DFT results

formula, space group, system, measured, functional, remark, result
Pd₄GeSi, P4/mmm, -, -, HSE06 hybrid DFT, doubtful, electronic density of states near the Fermi level (within about 0.2 eV) 0.236 states/eV per atom
α-Ti, -, (10-10)-plane biaxial strain: +0.5%, unstrained Ti (P63/mmc): plasma energy = 2.52 eV (Drude fit by eye to infrared optical constants), optB86b-vdW, -, electronic density of states near the Fermi level (within about 0.2 eV) 1.157 states/eV per atom; average vF 2.655 10⁵ m/s; Drude plasma energy ħω_p averaged over directions 3.864 eV; ⟨ρλ⟩ (orientational average) 11.61 10⁻¹⁶ Ω m²; energy difference ΔE with respect to the unstrained lattice 0.473 meV atom⁻¹; mean in-plane stress (negative in compression) 0.894 GPa